First-principles data

Task: estimate the HSE06 result for CoPtBr6 (R-3).
Answer: electron effective mass m* 0.86 m₀

Task: estimate the r²SCAN+rVV10 result for Ti6NbMo2Ni3 (Cmmm).
Answer: calculated band-gap energy 0.00 eV

Q: What does r2SCAN give for Ba2CdB2O6 (C2/m) (uniaxial strain ∥ [010]: +2%)?
A: The wavenumber of the lowest-lying optical phonon at the Brillouin zone centre (negative if imaginary) is 81.68 1/cm, the ⟨ε∞⟩ is 3.371 and the long-wavelength index of refraction (isotropic average) is 1.836.

Task: estimate the HSE06 result for SrMg6Y (P4/mmm).
Answer: E_f -0.02 eV atom⁻¹

Q: What does HSE12s+SOC give for HfZrTiTe6 (P3m1)?
A: The calculated band-gap energy is 0.00 eV.

Q: What does PET-OMat-S (machine-learned potential) give for Ga3AlAs3N (Pmm2)?
A: The mean atomic volume is 19.8 Å3/atom.

Task: estimate the PBEsol0 result for MgZn3Te4 (P-4m2).
Answer: calculated band-gap energy 2.91 eV
Experimentally, MgZn3Te4 (alloy, F-43m) has a band gap of 2.4 eV (UV-vis-NIR transmittance).

Task: estimate the MACE-MPA-0 (machine-learned potential) result for K2TeO4 (I4/mmm).
Answer: E_f -1.52 eV atom⁻¹

Task: estimate the optB88-vdW result for La6Sb3Se2S (C2/m) (uniaxial strain ∥ [010]: +3%).
Answer: near-Fermi-level density of states (DOS, window half-width ≈ 0.4 eV) 0.516 states/eV per atom, strain energy per atom 12.39 meV/atom and axial stress under uniaxial loading (tensile positive) 3.903 GPa

Task: estimate the PBEsol result for Pb2ZnSeS2 (C2/c).
Answer: calculated density 7.362 g/cm³, average nearest-neighbor distance 2.589 Å, a-axis length 6.871 Å, unit-cell parameter b 12.82 Å, cell length c 7.027 Å and β angle of the conventional unit cell 114.8 degrees

Task: estimate the SevenNet-0 (machine-learned potential) result for η-Ti3N2.
Answer: C44 36.58 GPa and Hill-averaged Poisson ratio 0.317

Q: What does HSE03 give for CoNiP (P4/nmm)?
A: The mean atomic volume is 10.8 Å3/atom.